First-principles data

La<sub>3</sub>AsO<sub>3</sub> in R-3, #148 was studied in r2SCAN meta-GGA, where its volume equals 22.4 Å3/atom.

Experiment gives KH2PO4 (P21) a volume of 12.29 Å³/atom (293 K, diffraction). KH<sub>2</sub>PO<sub>4</sub> in P2<sub>1</sub>, #4 was studied in r2SCAN meta-GGA, where its volume equals 12.1 Å3/atom.

Cs2BaTlSb2 in Pmc21 was studied in r²SCAN+rVV10, where its volume equals 40.7 Å3/atom.

Ba<sub>3</sub>Pt<sub>2</sub>Sb<sub>3</sub> in Cmcm, #63 was studied in r²SCAN+rVV10, where its volume equals 31.2 Å3/atom.

CeHg2Co3F12 in C2/m was studied in r²SCAN+U, where its volume equals 18.9 Å3/atom.

Within r2SCAN meta-GGA, Ca<sub>3</sub>Pd<sub>2</sub>Au<sub>2</sub>Ge<sub>4</sub> in Immm, #71 is found to have a volume of 21.0 Å3/atom.

Within r2SCAN meta-GGA, AgCuAlF6 in P-31c is found to have a volume of 13.1 Å3/atom.

ZnAl in Cm, #8 was studied in r2SCAN meta-GGA, where its volume equals 15.3 Å3/atom.